Computed values

hexagonal close-packed Os by RPBE → lattice constant a 2.764 Å, lattice constant c 4.360 Å [experiment: a = 2.735, c = 4.319 Å (hcp, 293 K)]
perovskite CaHfO3, (110) film at -2% biaxial strain, space group Pnma, pseudocubic axes a ≤ b by PBEsol (remark: not checked against measurements) → lattice constant a 3.984 Å, lattice constant b 3.984 Å, lattice constant c 3.895 Å, volume per formula unit 61.76 Å³, mean bond angle at the anions that join octahedra 145.1 degrees, largest deviation of a cell angle from 90° 2.5 degrees
polar orthorhombic (Pca21) ZrO2, (011) film at +3% biaxial strain by LDA (remark: not checked against measurements) → lattice constant a 5.370 Å, lattice constant b 5.023 Å, lattice constant c 5.057 Å
layered hexagonal GaN constrained to remain unbuckled with Sc/(total cations) = 33.3% and the dopants filling entire cation rows along the c direction, stress-free, Ga32Sc16N48 cell by r²SCAN+rVV10 → lattice constant a 3.452 Å, lattice constant c 4.536 Å
HfOsP (hafnium osmium phosphide) (P6̄2m, no. 189) by r2SCAN → lattice constant a 6.383 Å, lattice constant c 3.834 Å [experiment: a = 6.417, c = 3.792 Å (ordered Fe2P type)]
Ni₃B (nickel boride) (Pnma, no. 62), axes c < a < b by r2SCAN → lattice constant a 5.142 Å, lattice constant b 6.558 Å, lattice constant c 4.338 Å [experiment: a = 5.222, b = 6.617, c = 4.392 Å (polycrystal, 293 K, Guinier powder X-ray diffraction, on the paper's own axes)]
rutile TiO2 with 1 Be for Ti and 1 O vacancy in 8 formula units, lowest arrangement found, stress-free, space group P1, the ideal rutile cell's axes a ≤ b by r²SCAN+rVV10 (remark: not checked against measurements) → lattice constant a 4.606 Å, lattice constant b 4.631 Å, lattice constant c 2.932 Å, volume per formula unit 31.26 Å³, largest deviation of a cell angle from 90° 1.7 degrees
wurtzite AlN with In on 8.33% of the cation sites and Y on 8.33% of the cation sites, stress-free, one quasi-random Al40In4Y4N48 cell by PBEsol (remark: not checked against measurements) → lattice constant a 3.204 Å, lattice constant c 5.097 Å
w-AlN:Sb with Sb at 8.33% of cation sites, stress-free, one quasi-random Al44Sb4N48 cell by HSE06 (remark: not checked against measurements) → lattice constant a 3.141 Å, lattice constant c 5.087 Å
planar-constrained hexagonal h-AlN with 8.33% of the cations replaced by Mg and 8.33% by Hf, stress-free, one quasi-random Al40Mg4Hf4N48 cell by LDA (remark: not checked against measurements) → lattice constant a 3.332 Å, lattice constant c 4.182 Å
polar orthorhombic ZrO₂ (space group Pca2_1) with 6.25% of the cations replaced by Al and 6.25% by Ta, (001) film at -2% biaxial strain, one quasi-random Zr28Al2Ta2O64 cell by PBEsol (remark: not checked against measurements) → lattice constant a 5.152 Å, lattice constant b 4.912 Å, lattice constant c 5.112 Å
wurtzite AlN with Sc on 16.7% of the cation sites, stress-free, one quasi-random Al40Sc8N48 cell by LDA → lattice constant a 3.163 Å, lattice constant c 4.953 Å